Computed values

When ordered Cd₀.₇₅Hg₀.₂₅S₀.₂₅Te₀.₇₅ (space group R3m, #160) is calculated with Stillinger-Weber (force field), the V/N is 31.5 Å³/atom.
When Ga3Y2Sb5 (space group Imm2) is calculated with PET-MAD-S 1.6 (machine-learned potential) (remark: doubtful: it relaxed to a cell whose proportions differ from the given one's by over 8%), the V/N is 30.7 Å³/atom.
As measured, MnZn3 (Pm-3m) has a volume of 14.38 Å³/atom (diffraction). When MnZn₃ (space group Pm-3m, #221) is calculated with SevenNet-l3i5 (machine-learned potential) (remark: not the ground state), the V/N is 14.0 Å³/atom.
Measurements on unstrained Cu3Sn (Pmmn) find a volume of 14.05 Å³/atom (diffraction). We ran DFT-LDA on ε-Cu₃Sn (space group Pmmn, #59) (biaxially strained by -1.5% in the (001) plane) and found that its V/N is 13.3 Å³/atom.